Simulation summary

With EAM (force field), we obtain for Ni₂CoTa (Amm2, #38) a volume per atom of 12.0 A^3/atom.
Calculations on Ni₄Ru₂WNbSi₁₀ (C2, #5) (at a pressure of 4.5 GPa) with SevenNet-0 (machine-learned potential) yield a volume per atom of 14.0 A^3/atom.
With mTASK, we obtain for C24H20ClNO2Te2 (P-1) (remark: doubtful) a hole eff. mass (directional harmonic avg.) of 4.866 m0.
Calculations on Mo₅Nb₂ (R3̄m, #166) with PET-OMat-S (machine-learned potential) yield a volume per atom of 16.4 A^3/atom.
With r²SCAN, we obtain for Pb₅Ge₃O₈ (I4mm, #107) a m_e* of 0.36 m0.
Calculations on Ni₄TiHf₂Ge₄ (Immm, #71) (-0.8% uniaxial strain parallel to [010]) with SG4 yield a volume per atom of 14.2 A^3/atom.
With r²SCAN, we obtain for Ag₂Mg₃P₂Se (P4/mmm, #123) a ΔH_f of -0.51 eV atom⁻¹.
Calculations on Zr3Ga3Al2 (Pmmm) (+0.75% biaxial strain in the (100) plane) with r²SCAN yield a longest Ga bond length in the first coordination shell of 3.195 Å and an ε_zz (z normal to the (100) plane) of -0.573 %.
Calculations on Fe₂CrSi₃ (Cmmm, #65) with vdW-DF2 yield a magnetic moment per atom of 0.77 μ_B/atom.
Calculations on ZnCoFe (P6₃/mmc, #194) with r²SCAN yield a magnetic moment per atom of 1.36 μ_B/atom.
Calculations on Ni3Al5 (C2/m) with PET-OMat-S (machine-learned potential) (remark: without LO-TO splitting) yield a maximum zone-center phonon frequency (no LO-TO splitting) of 376 1/cm.
Calculations on TiAg₂Te₃ (Cmc2₁, #36) with SevenNet-0 (machine-learned potential) yield a lowest zone-centre optic mode frequency (negative when imaginary) of 17.34 1/cm.
With rMS-RPBEl, we obtain for HfGeSn2Se8 (P-1) (remark: doubtful: the average over energy may be far from the value at the Fermi level itself, and can even change the other way) an electronic density of states near the Fermi level (within about 0.4 eV) of 0.407 states/eV per atom.
Calculations on Mo₂Zr₃HfSi₄ (Amm2, #38) ((001) in-plane biaxial strain of -1%) with PET-OMAD-S (machine-learned potential) yield a volume per atom of 16.4 A^3/atom.
With r2SCAN-L, we obtain for ZnPdY₂ (P4/mmm, #123) a volume per atom of 22.0 A^3/atom.
Calculations on aluminum monotelluride (Fm3̄m, #225) (same cell size and shape as InTe) with GGA-PBEsol yield an electronic density of states near the Fermi level (within about 0.2 eV) of 0.527 states/eV per atom and an average band velocity magnitude at E_F of 8.549 10⁵ m/s.
Calculations on A15 AuV₃ (Pm3̄n, #223) with GGA-PBEsol yield a volume per atom of 13.9 A^3/atom. Experimentally, AuV3 (Pm-3m) has a volume of 15.57 Å³/atom (diffraction).
With B1WC, we obtain for AlRbSe₂O₈ (P3̄m1, #164) (at a pressure of 12 GPa) a calculated lowest direct bandgap of 5.241 eV.
With HSE, we obtain for RuCrMo₂N₄ (P3̄m1, #164) (P3̄m1 ordering, 9% unlike pairs) an electronic density of states near the Fermi level (within about 0.4 eV) of 0.498 states/eV per atom.
Calculations on Ag2S3 (R-3m) (at 7.5 GPa) with SOGGA yield an electronic density of states near the Fermi level (within about 0.2 eV) of 0.407 states/eV per atom.
Calculations on MoTa2Nb4 (C2/m) with MS0 yield an electronic density of states near the Fermi level (within about 0.2 eV) of 1.127 states/eV per atom.
Calculations on TlAgRb₂F₆ (C2/m, #12) (-2% uniaxial strain parallel to [100]) with PBEsol+D3 yield a calculated lowest direct bandgap of 0.920 eV.
With BEEF-vdW, we obtain for Mn₃CrMo₄ (P4/mmm, #123) (remark: doubtful) an electronic density of states near the Fermi level (within about 0.2 eV) of 1.192 states/eV per atom, an electron spin polarization in an energy window around E_F of 47.14 % and a maximum local spin moment of 1.974 Bohr magnetons.
Calculations on Y₂SeO₆ (I4̄2m, #121) (same cell size and shape as Y₂SO₆) with revTPSS (remark: doubtful) yield a hole eff. mass (directional harmonic avg.) of 1.814 m0.
Calculations on FeMnGe (Pmmn, #59) with LDA yield an electronic density of states near the Fermi level (within about 0.2 eV) of 0.693 states/eV per atom, an electron spin polarization in an energy window around E_F of -38.74 % and a maximum local spin moment of 2.708 Bohr magnetons.
With LDA, we obtain for CoIrHfSc (F4̄3m, #216) a magnetic moment per atom of 0.08 μ_B/atom.
Calculations on Sn₂CuAg₂ (C2/m, #12) with SOGGA yield a volume per atom of 18.6 A^3/atom.
With HSE, we obtain for NbTaCr₂C₄ (P2/m, #10) an electronic density of states near the Fermi level (within about 0.2 eV) of 0.163 states/eV per atom, an electron spin polarization in an energy window around E_F of 16.69 %, a G_H of 212.0 GPa, a VRH-averaged elastic modulus E of 503.8 GPa, a maximum local spin moment of 2.534 Bohr magnetons and a Voigt-Reuss-Hill Poisson ratio ν_VRH of 0.188.
Calculations on cuprous oxide (P4₂/mnm, #136) with TM yield a calculated E_g of 0.00 eV. Experimentally, Cu2O (cuprite, Pn-3m) has a band gap of 2.1 eV.
Calculations on Ti₃Sc₃P₂As₃Sb (Cm, #8) with r²SCAN yield an electronic density of states near the Fermi level (within about 0.4 eV) of 0.424 states/eV per atom.
With EAM (force field), we obtain for PtPd6Ag (P4/mmm) an elastic stiffness c44 of 69.79 GPa and a Voigt-Reuss-Hill Poisson ratio ν_VRH of 0.375.
With OFR2, we obtain for Ti₃Se₄Te₂ (C2/m, #12) (same cell size and shape as Hf₃Se₄Te₂) an electronic density of states near the Fermi level (within about 0.2 eV) of 0.387 states/eV per atom.